Simulation summary

formula; space group; case; lab value; method; result
Ca2TiSnO6; Fm-3m; on the lattice of Sr2TiSnO6; -; PBE0; calculated smallest direct gap 5.514 eV
monoclinic SnCdSSe; Pm; (001)-plane biaxial strain: -3%; -; rev-vdW-DF2; "lattice constant a 4.014 Å; lattice constant b 3.990 Å; lattice constant c 11.54 Å; density 6.148 g/cm³; mean distance to the nearest neighbour 2.789 Å; shortest distance from S to its first shell of neighbours 2.784 Å"
rutile (titanium dioxide); -; (001)-plane biaxial strain: -1.5%; unstrained TiO2 (rutile, P42/mnm): smallest direct gap 3.2 eV; GFN1-xTB (tight binding); calculated smallest direct gap 1.449 eV
orthorhombic WTiO4; Pmn21; (001)-plane biaxial strain: +2%; -; GGA-PBEsol; "density of states within about 0.4 eV of the Fermi level 0.451 states/eV per atom; energy relative to the unstrained cell 7.251 meV/atom; mean in-plane stress, positive in tension 5.639 GPa"
trigonal Ga3ScAl2N6; P31m; (0001)-plane biaxial strain: +1%; -; GGA-PBE; hole mass (harmonic mean over directions) 1.055 m_e
In2GaAlO6; R3; -; -; GGA-PBEsol; energy of formation -2.0 eV per atom
marcasite-type osmium diphosphide; Pnnm; [100] axis strained uniaxially by -2%; -; GGA-PBEsol; lowest optical phonon at the zone centre (negative if imaginary) 157.7 cm⁻¹
cubic Cs2LuAgI6; Fm-3m; -; -; MACE-MPA-0 (machine-learned potential); volume 44 Å³ per atom
TaWTe4; -; atomically thin sheet; -; GGA-PBE; "lattice constant a 3.614 Å; lattice constant b 6.261 Å; mean distance to the nearest neighbour 2.759 Å; height between the outermost atoms 3.813 Å; shortest distance from Ta to its first shell of neighbours 2.793 Å; longest distance from Ta to its first shell of neighbours 2.829 Å"
Ti4GaAl3; Pmmm; +1.5% biaxial strain in the (010) plane; -; MACE-MPA-0 (machine-learned potential); "energy relative to the unstrained cell 5.443 meV/atom; mean in-plane stress, positive in tension 3.579 GPa"
rhombohedral Ba4HfO6; R-3c; [0001] axis strained uniaxially by +1%; -; GGA-PBEsol; volume 18 Å³ per atom
orthorhombic bismuth tungstate (Bi2WO6); Cmce; [001] axis strained uniaxially by +1%; unstrained Bi2WO6 (Pca21): volume 13.55 Å³/atom (diffraction); PET-OMat-S (machine-learned potential); volume 14 Å³ per atom